| Crystal | Space group | System | Functional | Remark | Result | measured |
|---|---|---|---|---|---|---|
| TaSiC2 | R3m | uniaxially strained by -2.4% along [1-100], zero transverse strain | r²SCAN | - | electronic density of states near the Fermi level (within about 0.2 eV) 0.374 states/eV per atom; mean Fermi speed 3.675 10⁵ m/s; E_strained − E_unstrained 9.567 meV atom⁻¹; σ (uniaxial, tension positive) -10.39 GPa | - |
| hcp copper | - | under biaxial strain of -0.8% in the (0001) plane | r2SCAN+rVV10 | - | cell volume per atom 11.3 A^3/atom | unstrained Cu (Fm-3m): volume 11.81 Å³/atom (diffraction) |
| GeSi5 | P3m1 | under biaxial strain of +2.25% in the (0001) plane | GFN1-xTB (tight binding) | - | cell volume per atom 23.1 A^3/atom | - |
| BaPt5 | P6/mmm | +0.5% biaxial strain in the (11-20) plane | PBEsol | - | electronic density of states near the Fermi level (within about 0.2 eV) 0.622 states/eV per atom; E_strained − E_unstrained 0.934 meV atom⁻¹; mean in-plane stress σ∥ (positive = tensile) 1.451 GPa | - |
| tungsten mononitride | P63mc | under biaxial strain of +3% in the (0001) plane | PBEsol | - | electronic density of states near the Fermi level (within about 0.2 eV) 0.716 states/eV per atom; mean Fermi speed 3.657 10⁵ m/s; E_strained − E_unstrained 25.76 meV atom⁻¹; mean in-plane stress σ∥ (positive = tensile) 11.73 GPa | - |
| TaSi4CGe4 | R3m | - | PBEsol | - | cell volume per atom 19.6 A^3/atom | - |
| HfSnO4 | P4/mmm | - | PBEsol | - | mass per unit volume 9.262 g/cc; mean nearest-neighbour (NN) spacing 2.187 Å; unit-cell edge length a 3.578 Å; c lattice constant 5.059 Å; ⟨d⟩ from the Sn site to its 8 NNs 2.197 Å | - |
| Mn3S4 | Fd-3m | under biaxial strain of +3.6% in the (111) plane | PBE | - | magnetization M 0.44 μB/atom | - |
| CaCuP | P63/mmc | uniaxially strained by +3% along [0001], zero transverse strain | PBEsol | - | electronic density of states near the Fermi level (within about 0.2 eV) 0.191 states/eV per atom; E_strained − E_unstrained 5.066 meV atom⁻¹; σ (uniaxial, tension positive) 2.830 GPa | - |
| L12 Pt3Sn | - | P = 2.5 GPa | r²SCAN | - | unit-cell edge length a 4.015 Å; mass per unit volume 18.06 g/cc; mean nearest-neighbour (NN) spacing 2.839 Å; shortest bond length from Sn to its first coordination sphere 2.839 Å; first-shell Sn bond distance (max.) 2.839 Å; volume change -1.080 % | Pt3Sn (ordered Cu3Au type, Pm-3m) at ambient pressure: a = 3.993 Å |
| Fe6PtPd | P4/mmm | shear strain of +2.4% between the [100] and [001] directions | PBEsol | - | mean nearest-neighbour (NN) spacing 2.565 Å; shortest bond length from Pt to its first coordination sphere 2.568 Å; first-shell Pt bond distance (max.) 2.630 Å | - |
| germanium-III | - | - | HSE06 | - | calculated VBM–CBM gap 0.77 eV | - |
| La2CoTiS6 | P4/mmm | - | MACE-MPA-0 (machine-learned potential) | without LO-TO splitting | highest optical phonon frequency at Γ 388 cm^-1 | - |
| CuSn2ZnO4 | P4mm | P = 8 GPa | optB86b-vdW | - | electronic density of states near the Fermi level (within about 0.2 eV) 0.220 states/eV per atom | - |
| beta-Fe2PO5 | I41/amd | uniaxially strained by +1% along [110], zero transverse strain | PET-OMat-S (machine-learned potential) | - | E_strained − E_unstrained 0.891 meV atom⁻¹; σ (uniaxial, tension positive) 2.466 GPa | - |
| TiPtNi2Si4 | Pm | - | r²SCAN | - | mass per unit volume 6.985 g/cc; mean nearest-neighbour (NN) spacing 2.334 Å; unit-cell edge length a 5.094 Å; unit-cell edge length b 3.545 Å; c lattice constant 6.386 Å; conventional unit-cell parameter β 103.0 degrees | - |
| strontium orthovanadate | R-3m | uniaxially strained by +2.4% along [0001], zero transverse strain | PBEsol | doubtful | directional harmonic mean hole mass ⟨1/mh*⟩⁻¹ 2.095 m_e | - |
| beryllium selenide | F-43m | same cell size and shape as BeS | r2SCAN+D4 | - | compression modulus 151 GPa | unstrained BeSe (zinc blende (B3), F-43m): bulk modulus 92.2 GPa (powder, 300 K) |
| KNaZn2F6 | Fm-3m | +3% uniaxial strain along [001], other dimensions held | PBE | - | E_strained − E_unstrained 3.489 meV atom⁻¹; σ (uniaxial, tension positive) 3.153 GPa | - |
| beta-brass (CuZn) | - | - | PET-OMat-S (machine-learned potential) | - | compression modulus 115 GPa | bulk modulus 116 GPa |
| BaAlSiH | P3m1 | -1% biaxial strain in the (0001) plane | rSCAN | - | electron band mass 0.30 m_e | - |
| Eu2Ag2Pb | P42/mnm | - | PBE+U | - | unit-cell edge length a 8.352 Å; c lattice constant 8.376 Å | - |
| rock-salt ZrN | Fm-3m | - | PBEsol | - | compression modulus 270 GPa | bulk modulus 248 GPa |
| Ge2SSe | - | free-standing 2D crystal, +0.5% in-plane uniaxial strain perpendicular to the shortest lattice vector | HSE06@PBE | - | calculated VBM–CBM gap 1.44 eV | - |
| ScBiO3 | R3c | - | HSEsol | - | calculated VBM–CBM gap 4.18 eV | - |
| LiHgB2C2 | P-3m1 | at 8 GPa | PBE+D3(BJ) | - | cell volume per atom 9.5 A^3/atom | - |
| Al12As9SbP2 | Pm | under biaxial strain of +1.2% in the (010) plane | PBE | - | cell volume per atom 23.9 A^3/atom | - |
| tausonite (strontium titanium oxide) | - | uniaxial strain ε = -1.2% along [110] | PBE | - | cell volume per atom 12.1 A^3/atom | unstrained SrTiO3 (Pm-3m): volume 11.91 Å³/atom (diffraction) |
| tin(IV) selenide | - | free-standing 2D crystal | PBE | - | ionisation energy 6.05 eV | - |
| MgHg2N2 | P-3m1 | - | PW91 | - | formation energy from the elements 0.30 eV/atom | - |
| Cd2SSe | P3m1 | +3% uniaxial strain along [0001], other dimensions held | HSE06 | - | calculated VBM–CBM gap 1.20 eV | - |
| TaNbSi2C4 | P3m1 | P3m1 ordering, 10% unlike pairs | PET-OMat-S (machine-learned potential) | - | cell volume per atom 12.4 A^3/atom | - |